Simulation summary

Crystal & Space group & System & Functional & Remark & Result & experiment \\
\hline
Ca5Ni2Sb6 & Pbam & - & DFT (PBE) & - & mean atomic volume 28.2 A^3/atom & - \\
montroydite (HgO) & Pnma & - & PBE+D3(BJ) & - & mean atomic volume 16.9 A^3/atom & volume 16.07 Å³/atom (diffraction) \\
Ru3Pt & Pm-3m & - & LDA (VWN) & - & density of states within about 0.2 eV of the Fermi energy 0.998 states/eV per atom; average v_F 5.907 10⁵ m/s & - \\
Cd3Hg2S3Se2 & R3m & (0001) in-plane biaxial strain of -1% & PET-MAD-S 1.6+D3(BJ) (machine-learned potential) & - & strain energy E_s 1.335 meV per atom; mean biaxial stress (tension positive) -0.823 GPa & - \\
ordered SnS1.25Se0.75 & P3m1 & - & DFT (LDA) & - & calculated minimum direct energy gap 0.573 eV & SnS1.25Se0.75 (alloy, P-3m1): optical gap 1.71 eV (300 K, piezoreflectance) \\
Sn2ZrTiO6 & P4/mmm & - & MACE-MPA-0 (machine-learned potential) & - & mean atomic volume 13.6 A^3/atom & - \\
NaNbO3 & R3c & - & DFT (r2SCAN) & - & formation enthalpy -2.80 eV per atom & NaNbO3 (Pbcm): formation enthalpy -1315.9 kJ/mol (298 K) \\
Al5InN6 & C2/m & - & DFT (PBEsol) & - & Al-site bond length averaged over the 6 nearest neighbours 2.062 angstrom & - \\
Ta3SbO10 & Pm & - & DFT (PBEsol) & - & calculated electronic band gap 1.84 eV & - \\
Fe5NiO8 & R-3m & (0001) in-plane biaxial strain of +1% & DFT (PBE) & not the ground state; doubtful & density of states within about 0.4 eV of the Fermi energy 1.038 states/eV per atom & - \\
TiWN & P3m1 & -1.5% strain applied along the [0001] axis & DFT (PBE) & - & density of states within about 0.2 eV of the Fermi energy 0.404 states/eV per atom; average v_F 5.276 10⁵ m/s; strain energy E_s 2.966 meV per atom; σ_uniaxial (tensile > 0) -5.148 GPa & - \\
NiSi3P4 & I-42m & - & DFT (r2SCAN) & without LO-TO splitting & highest Γ-point phonon frequency 508 cm⁻¹ & - \\
Ti4NiCu3Al4 & Pm & (001) in-plane biaxial strain of +0.75% & DFT (PBE) & - & longest Cu bond length in the first coordination shell 2.926 angstrom; lattice strain Δd/d_0 of the (001) planes -0.451 % & - \\
Fe2HgZn4 & P2/m & - & DFT (PBE) & - & largest on-site spin moment 2.220 μB & - \\
Heusler MnRu2Si & Fm-3m & (001) in-plane biaxial strain of +1.5% & DFT (r2SCAN) & - & net spin moment 0.77 μ_B/atom & - \\
D022 VNi3 & - & - & MEAM (force field) & - & mean atomic volume 12.0 A^3/atom & volume 11.14 Å³/atom (diffraction) \\
CdZn2Te3 & P3m1 & +1% strain applied along the [1-100] axis & PBEsol+D3 & - & directional harmonic mean hole mass ⟨1/m_h*⟩⁻¹ 0.154 m_e & - \\
YAlO3 & R3m & - & DFT (PBEsol) & - & softest optical mode frequency at q = 0 (negative if unstable) 195.8 cm⁻¹; average high-frequency dielectric constant 3.856; long-wavelength index of refraction (isotropic average) 1.964; birefringence (n_e − n_o) -0.067 & YAlO3 (Pnma): refractive index 1.95 (single crystal, at 370 nm, Ce-activated), size of the birefringence 0.017 (single crystal, at 589 nm); YAlO3 (orthorhombic distorted perovskite (Pbnm), Pnma): electronic permittivity 3.7 (single crystal, along c, 300 K, spectroscopic ellipsometry) \\
CdSnGa4O8 & F-43m & - & DFT (PBEsol) & - & theoretical density 6.343 g/cm3; average distance from each atom to its closest neighbor 2.054 angstrom; a-axis lattice constant 8.742 angstrom; Sn-site bond length averaged over the 4 nearest neighbours 2.193 angstrom & - \\
antiperovskite ZnCNi3 & - & (001) in-plane biaxial strain of +1% & DFT (PBE) & - & density of states within about 0.2 eV of the Fermi energy 0.831 states/eV per atom; strain energy E_s 2.092 meV per atom & - \\
ZnHgSTe & R3m & using the CdHgSTe cell parameters & DFT (PBE) & - & softest optical mode frequency at q = 0 (negative if unstable) 29.01 cm⁻¹ & - \\
ε-FeSi & - & - & DFT (LDA) & - & softest optical mode frequency at q = 0 (negative if unstable) 219.2 cm⁻¹ & - \\
GaTaC2 & P63mc & using the GaVC2 cell parameters & DFT (PBE) & without LO-TO splitting & highest Γ-point phonon frequency 895 cm⁻¹ & - \\
GeTi3O8 & P-4m2 & - & DFT (PBE) & - & calculated minimum direct energy gap 2.309 eV & - \\